LDA gives Ga3AlN2As2 [P3m1] a calculated band gap of 0.00 eV.
HSE06 predicts that NiSe2 [Pa-3] has a calculated band gap of 0.00 eV.
r2SCAN predicts that V5Ru3 [P4/mmm] (+2.25% (001) biaxial strain) has a calculated band gap of 0.00 eV.
HSE06 gives InCdSb [R3m] a calculated band gap of 0.00 eV.
HSE12 gives Pd6AuAl2 [Fmmm] a calculated band gap of 0.00 eV.
LDA gives cubic perovskite SrSiO3 a calculated band gap of 3.19 eV.
PBEsol+DMFT gives MnPtO4 [C2/m] a calculated band gap of 1.41 eV.
r2SCAN gives CsGeSb [P6_3mc] a calculated band gap of 0.34 eV.
GLLB-SC gives NS3F [Pc] a calculated band gap of 3.56 eV.
revTPSS predicts that CdHg3S4 [P-43m] has a calculated band gap of 0.00 eV.
r2SCANh predicts that C10H8Br2Cl2N2Pt [P-1] (at 1 GPa) has a calculated band gap of 2.94 eV.
LDA gives Ni3GeTe2 [P6_3/mmc] a calculated band gap of 0.00 eV.
r2SCAN predicts that BaPb5 [P6/mmm] has a calculated band gap of 0.00 eV.
rev-vdW-DF2 gives ScBiSb2S3Te3 [Pm] a calculated band gap of 0.41 eV.
HSE06 predicts that Ni3Au2CuSn2 [Pm] ([100] axis strained uniaxially by +2.4%) has a calculated band gap of 0.00 eV.
HSE06 predicts that NpSb [P4/mmm] (remark: doubtful: it relaxed to a cell whose proportions differ from the given one's by over 8%) has a calculated band gap of 0.00 eV.
GW (G₀W₀@r2SCAN) predicts that Li4NiPtSe4 [Cm] has a calculated band gap of 1.27 eV.
HSE06 gives ScB6As7 [R3] (lattice parameters set to AlB6As7 values) a calculated band gap of 1.74 eV.
TPSSh predicts that Ca4PbBi2O2 [Pmm2] has a calculated band gap of 1.02 eV.
LDA gives Co3AsO8 [R-3m] (pressurized to 20 GPa) a calculated band gap of 0.00 eV.
r2SCANh gives C12H4I4Se2S4 [P-1] a calculated band gap of 0.25 eV.
OFR2 gives PtSn4-type IrSn4 ([001] axis strained uniaxially by +1%) a calculated band gap of 0.00 eV. In the lab, unstrained IrSn4 (I41/acd) shows a band gap of 0 eV (a metal, no gap).
HSE06 gives zinc-blende MgS a calculated band gap of 4.54 eV.
Hartree-Fock predicts that NaLaIn2I6 [R3] has a calculated band gap of 8.54 eV.
GW (G₀W₀@HSE06) gives LaSH [P-6m2] (pressurized to 12 GPa) a calculated band gap of 3.26 eV.
PBEsol gives Pb2YSbO6 [Fm-3m] (on the lattice of Ba2YSbO6) a calculated band gap of 2.28 eV.
r2SCAN gives Ta2Ag [Fmmm] (on the lattice of Ta2Zn) a calculated band gap of 0.00 eV.
r2SCANh gives SnSSe [Pbcm] a calculated band gap of 2.63 eV. As measured, SnSSe (alloy, P-3m1) has a band gap of 1.59 eV (nanostructure, diffuse reflectance).
r2SCAN predicts that BaCaAl2O5 [Cm] has a calculated band gap of 3.53 eV.
r2SCAN predicts that Y3IrCuNiAl3 [P-62c] has a calculated band gap of 0.00 eV.
HSE06 gives Au6Sn5 [C2/c] (+1.5% biaxial strain in the (001) plane, other dimensions held) a calculated band gap of 0.00 eV.
r2SCAN predicts that CuNbSe3 [C2/m] (remark: doubtful: the gap is so narrow that the bands may be crossed or inverted) has a calculated band gap of 0.06 eV.